triclinic Gd3NCl6 in P-1, triclinic by DFT (r2SCAN) (remark: the magnetic order is undecided) -> largest atomic moment 6.85 μB, magnetisation 0.00 T, lead of parallel spins over the best other order -2 meV per magnetic atom
trigonal Ce2PI2 in P-3m1, trigonal by r²SCAN+D4 -> density 5.41 g/cm³, energy above competing phases -61 meV/atom, states at Fermi level 0.46 per eV per atom
monoclinic InCaF5 in C2/c, monoclinic, (1 1 -2)-oriented surface by the study of adsorption in HSE06+D4 (starting from r²SCAN's structures) -> adsorption energy of CO by HSE06+D4 -0.459 eV
La6Ir3Pt in P21/m by DFT (r2SCAN) -> magnetic moment 0.00 μB/atom
monoclinic CdCa2As2 in Cm, monoclinic, (0 1 0)-oriented surface by the study of adsorption in HSE06+D4 (starting from r²SCAN+rVV10's structures) -> adsorption energy of O by HSE06+D4 -1.15 eV
Zn2GeO4 in P4122 by hybrid DFT (HSE06) -> formation energy -1.65 eV/atom
cubic Ga4Sb3N in P-43m, cubic by DFT (r2SCAN) -> energy of the cheapest swap of two unlike atoms 0.74 eV
LaIr4Ge6 in I-42m by RPBE (remark: +3.04 eV on another face) -> adsorption energy of OOH by RPBE 2.33 eV
Ho4OsGe in Pnma by r²SCAN+rVV10 -> shear modulus 34 GPa, Young's modulus 89 GPa
Sr2BiV3O11 in P-1, (10-1) surface by r²SCAN+U -> surface energy 0.51 J/m2
monoclinic CoCd12Hg11O24 in C2/m, monoclinic by hybrid DFT (HSE06) -> calculated band gap 1.98 eV
triclinic ordered LaSe1.75S0.25 in P1, triclinic by r²SCAN+D4 -> bulk modulus 68 GPa
orthorhombic ZrCuNaSe3 in Pnma, orthorhombic by DFT (r2SCAN) -> formation energy -1.25 eV/atom
Ta3N5 in Cmcm by hybrid DFT (HSE06) -> calculated band gap 2.26 eV
monoclinic Mg2Ge3O8 in C2/m, monoclinic by the study of doping limits (r²SCAN, against HSE06's band edges) -> n-type doping limit below the conduction-band bottom 0.81 eV, p-type doping limit above the valence-band top 1.72 eV
triclinic Er7LaNa24Br48 in P-1, triclinic by r²SCAN+rVV10 -> density 4.14 g/cm³, energy above competing phases 14 meV/atom
Mg7Ni16GaO32 in I-42m by r²SCAN+U -> volume 10.0 Å³/atom
Gd12BiNb3O28 in C2/m by hybrid DFT (HSE06) -> calculated band gap with spin-orbit coupling 3.33 eV
cubic HgGd in Pm-3m, cubic, (1 1 0)-oriented surface by DFT (r2SCAN) (remark: on (110), next to Gd) -> barrier to splitting adsorbed CO2 in r2SCAN 1.38 eV, energy of CO2's fragments side by side in r2SCAN -2.65 eV
monoclinic Ga2Te5 in C2/m, monoclinic by hybrid DFT (HSE06) -> calculated least direct gap 1.39 eV, calculated band gap with spin-orbit coupling 1.15 eV [observed: Ga2Te5 (I4/m): smallest direct gap = 1.36 eV (film, optical absorption corrected for scattering)]
ScPd7As2 in I4/mmm by DFT (r2SCAN) -> density 9.57 g/cm³, energy above competing phases 23 meV/atom, cohesive energy 4.45 eV/atom, states at Fermi level 0.40 per eV per atom
monoclinic HfO2, (1 1 -1)-oriented surface by DFT (r2SCAN) -> semilocal electron affinity 2.60 eV, semilocal ionisation energy 7.22 eV [observed: HfO2 (phase not stated): electron affinity = 2.7 eV]
orthorhombic Au7Rb3 in Cmmm, orthorhombic, (1 1 1)-oriented surface by DFT (r2SCAN) -> surface energy 0.49 J/m2
cubic GaNb6Ta in Pm-3, cubic by DFT (r2SCAN) -> density 9.43 g/cm³, energy above competing phases -4 meV/atom, cohesive energy 6.32 eV/atom, states at Fermi level 0.74 per eV per atom
CdZn2O3 in Cmc21 by r²SCAN+rVV10 -> volume 13.0 Å³/atom
tetragonal PtMn in P4/mmm, tetragonal by DFT (r2SCAN) -> volume 14.7 Å³/atom [observed: volume = 14.66 Å³/atom (diffraction)]
La3Pd5Si in Imma by DFT (r2SCAN) -> energy of the cheapest swap of two unlike atoms 0.91 eV
tetragonal PbTl4Te3 in I4/mcm, tetragonal by r²SCAN+rVV10 -> calculated band gap 0.36 eV [observed: band gap = 0.19 eV (tetragonal, single crystal, ellipsometry / UV-vis diffuse reflectance)]
β-CdP2 in P43212, Zn on P's site by r²SCAN, against HSE06's band edges -> defect's donor level, below the conduction-band bottom 1.11 eV, defect's acceptor level, above the valence-band top 1.20 eV, defect's deepest level, from the nearer band edge 1.03 eV, peak of the defect's emission 0.60 eV, defect's classical barrier to capture 0.18 eV
VLuO3 perovskite, double counting: following, kelvin: 600 by r²SCAN+DMFT at 600 K, paramagnetic -> paramagnet's gap by DMFT 1.3 eV, paramagnet's largest lasting local moment along one axis by DMFT 1.92 μB, largest instantaneous local moment along one axis by DMFT 2.12 μB
orthorhombic TaThN3 in Pnma, orthorhombic by hybrid DFT (HSE06) -> calculated band gap 1.36 eV
Ge2Se3 in P-31m by optB86b-vdW -> magnetic moment 0.00 μB/atom